First-principles data

Calculations on Ru10SiGe (C2/m) with PET-OMat-S (machine-learned potential) yield a θ_D from elastic constants of 392.7 K.

With vdW-DF2, we obtain for BaSnTeO6 (P-6c2, hexagonal) a θ_D from elastic constants of 331.5 K.

Calculations on Ga5PSb4 (Imm2) with PET-MAD-S 1.6 (machine-learned potential) yield a θ_D from elastic constants of 276.2 K.

Calculations on Ga3AlAs2Sb2 (Pmm2) with DFT (PBEsol) yield a θ_D from elastic constants of 287.7 K.

Calculations on Nb6SnIr (Pm-3, cubic) with PET-OMAD-S (machine-learned potential) yield a θ_D from elastic constants of 336.8 K.

Calculations on Hf2AgCu (P4mm, tetragonal) with DFT (PBEsol) yield a θ_D from elastic constants of 279.1 K.

Calculations on Ba2CdBi2 (Cmc21, orthorhombic) with SevenNet-l3i5 (machine-learned potential) yield a θ_D from elastic constants of 94.44 K.

With DFT (PBEsol), we obtain for Sc2InAlN4 (P3m1, trigonal) a θ_D from elastic constants of 471.6 K.

With DFT (PBEsol), we obtain for AuAlS2 (C2, monoclinic) a θ_D from elastic constants of 209.9 K and a harmonic average of the effective mass of holes over crystal directions of 0.394 m₀.

With PET-OMat-S (machine-learned potential), we obtain for La5YAl2C2 (I4/mmm) a θ_D from elastic constants of 295.7 K.

Calculations on Sc2SbTe (P4/mmm, tetragonal) with DFT (PBEsol) yield a θ_D from elastic constants of 298.4 K.

Calculations on Zn2Sn2P3As (C2, monoclinic) with r2SCAN meta-GGA yield a θ_D from elastic constants of 341.3 K.

Calculations on HfPdSi (P-62m, hexagonal) with PET-OMAD-S (machine-learned potential) yield a θ_D from elastic constants of 349.6 K.

Calculations on calcium trisulfide (P-421m, tetragonal) with DFT (PBEsol) yield a θ_D from elastic constants of 397.7 K.

With DFT (PBEsol), we obtain for GeSi7C2 (R3m, rhombohedral) a θ_D from elastic constants of 572.2 K.

With DFT (PBEsol), we obtain for MgPt2In (P4/mmm) a θ_D from elastic constants of 282.4 K.

Calculations on SnSi4C (Imm2, orthorhombic) with PET-OMat-S (machine-learned potential) yield a θ_D from elastic constants of 461.8 K.

Calculations on MgZrGa2 (P4/mmm, tetragonal) with DFT-LDA yield a θ_D from elastic constants of 423.6 K.

With DFT (PBEsol), we obtain for δ′-niobium(III) nitride (P63/mmc, hexagonal) a θ_D from elastic constants of 750.9 K. In the lab, NbN (hexagonal epsilon-NbN, P63/mmc) shows a Debye temperature of 738 K (ceramic, 300 K, from elastic constants, ultrasonic interferometry).

Calculations on Ir4Bi4TeSe3 (R3, rhombohedral) with optB88-vdW yield a θ_D from elastic constants of 269.1 K.

With DFT (PBEsol), we obtain for LaPtO4 (P-1, triclinic) a θ_D from elastic constants of 283.6 K.

With DFT (PBEsol), we obtain for W3NbC2N2 (Pmm2, orthorhombic) a θ_D from elastic constants of 643.2 K.

With DFT (PBEsol), we obtain for La2VNiO6 (R-3) (remark: not the ground state) a θ_D from elastic constants of 419.1 K.

Calculations on MgYScAl (F-43m, cubic) with DFT (PBEsol) yield a θ_D from elastic constants of 398.6 K.

Calculations on SrLaIr (Cmcm) with DFT (PBEsol) yield a θ_D from elastic constants of 150.4 K.

With DFT (PBEsol), we obtain for RbYSnBr6 (P312, trigonal) a θ_D from elastic constants of 96.15 K.

Calculations on Ru3Rh2Al5 (P2/m, monoclinic) with DFT (PBEsol) yield a θ_D from elastic constants of 538.5 K.

With DFT-LDA, we obtain for TiPtSi (P-62m, hexagonal) a θ_D from elastic constants of 430.3 K.

With MACE-MPA-0 (machine-learned potential), we obtain for FeCo5Ge2 (I4/mmm, tetragonal) a θ_D from elastic constants of 384.4 K.

Calculations on Co4As3PSeS3 (R3, rhombohedral) with PET-OMat-S (machine-learned potential) yield a θ_D from elastic constants of 527.6 K.

Calculations on MgBeZn2Te4 (P3m1) with DFT (PBEsol) yield a θ_D from elastic constants of 222.4 K.

With HSE06 hybrid DFT, we obtain for TaAlSi (Fdd2, orthorhombic) a θ_D from elastic constants of 468.3 K.